First-principles data

Calculations on LaZn2In(001) (space group Pmma, orthorhombic) (15.3 Å film) with GAM yield a work function of 3.3 eV.

With HSE06 hybrid DFT, we obtain for Sc4Ni5Zn(110) (space group P4/mmm, tetragonal) (6.6 Å film) a work function of 3.8 eV.

With r2SCAN meta-GGA, we obtain for a (110) film of ScAg8Zn2 (about 8 Å thick (on the ordered crystal's own axes), with Au for the outermost Ag) a work function of 4.5 eV.

Calculations on BaZn2Sb2(100) (space group P4/nmm, tetragonal) (7.6 Å film) with BEEF-vdW yield a work function of 3.8 eV.

In experiments on VSe2 (P-3m1), the work function is 5 eV (film, 1 layer, 300 K, synchrotron photoemission). Calculations on a two-dimensional (2D) nanosheet of VSe2 (space group P-6m2, hexagonal) (4 layers) with DFT-LDA yield a work function of 5.8 eV.

Calculations on Ti2CO(110) (space group I41/amd, tetragonal) (6.0 Å film) with vdW-DF2 yield a work function of 3.3 eV.

With HSEsol, we obtain for CaY3Bi4(110) (space group P2/c, monoclinic) (11.2 Å film) a work function of 4.6 eV.

Calculations on the (10-10) surface of Ti2NSb (space group P63/mmc) (13.9 Å film) with r2SCAN meta-GGA yield a work function of 3.5 eV.

Calculations on Sc6Cu5Zn(010) (space group Cmmm, orthorhombic) (20.5 Å film) with r2SCAN meta-GGA yield a work function of 3.6 eV.

With HISS, we obtain for a (110)-oriented slab of CaLaCuGa (about 10 Å thick) a work function of 3.0 eV.

With HISS, we obtain for WMn2Si(110) (space group Fm-3m, cubic) (6.1 Å film) (remark: doubtful) a work function of 4.7 eV.

With HISS, we obtain for the (001) surface of AgInBi (space group Immm) (11.7 Å film) a work function of 4.4 eV.

With DFT (PBEsol), we obtain for a (0001) film of FeCo4 (about 8 Å thick ({111} on the underlying cubic axes), with Mn for the outermost Co) a work function of 3.8 eV.

With r2SCAN meta-GGA, we obtain for BaCaSb(100) (space group P4/nmm, tetragonal) (4.9 Å film) a work function of 2.4 eV.

Calculations on CaMg3(10-11) (space group P63/mmc, hexagonal) (11.8 Å film) with DFT (PBEsol) yield a work function of 3.5 eV.

Calculations on a (10-10)-oriented slab of MgNi2In (about 11 Å thick (on the ordered crystal's own axes), with Al for the outermost In) with DFT (PBEsol) yield a work function of 4.5 eV.

With DFT-LDA, we obtain for CaPdCuGa2(100) (space group I-4m2, tetragonal) (6.4 Å film) a work function of 4.0 eV.

Calculations on Pt2Al3(11-20) (space group P-3m1, trigonal) (4.2 Å film) with rMS-RPBEl yield a work function of 4.7 eV.

With HSE06 hybrid DFT, we obtain for SrMg2PtGe(100) (space group I4mm, tetragonal) (8.8 Å film) a work function of 3.4 eV.

Calculations on Nb5Cu(110) (space group P4/mmm, tetragonal) (9.3 Å film) with GAM yield a work function of 4.3 eV.

Calculations on a (10-10) film of ScCoGe (about 11 Å thick (on the ordered crystal's own axes), with Hf for the outermost Sc) with DFT-LDA (remark: doubtful) yield a work function of 4.0 eV.

With DFT (PBEsol), we obtain for CoAl5(10-10) (space group P-3m1, trigonal) (9.7 Å film) a work function of 4.2 eV.

Calculations on Hf2PbC MAX phase(11-20) (5.0 Å film) with r2SCAN meta-GGA yield a work function of 3.5 eV.

Calculations on SrRh2Sn2(101) (space group I4/mmm, tetragonal) (12.3 Å film) with DFT-LDA yield a work function of 4.1 eV.